Calculated properties

Calculations on HfMoN₂ (P6̄m2) with PBEsol yield a volume of 12 Å³ per atom.
With PBE, we obtain for ordered In₀.₈Al₀.₂Sb (R3m) a volume of 35 Å³ per atom.
Calculations on GaB2N2P (P3m1) (at 10 GPa) with PET-OMat-S (machine-learned potential) yield a volume of 9 Å³ per atom.
Calculations on ordered In₀.₅Ga₀.₅P₀.₅Sb₀.₅ (R3m) with SevenNet-l3i5 (machine-learned potential) yield a volume of 28 Å³ per atom.
With MACE-MPA-0 (machine-learned potential), we obtain for VPF (Cmmm) (remark: not the ground state; doubtful: it relaxed to a cell whose proportions differ from the given one's by over 8%) a volume of 17 Å³ per atom.
Calculations on B₂NSb (P3m1) with LDA yield a volume of 11 Å³ per atom.
In experiments on unstrained CdS (P63mc), the volume is 25.12 Å³/atom (diffraction). With PBEsol, we obtain for greenockite (cadmium sulfide) (ε_[112̄0] = +1%, uniaxial) a volume of 25 Å³ per atom.
In the lab, InP (F-43m) shows a volume of 25.03 Å³/atom (diffraction). With PBEsol, we obtain for wurtzite indium phosphide (P6₃mc) a volume of 25 Å³ per atom.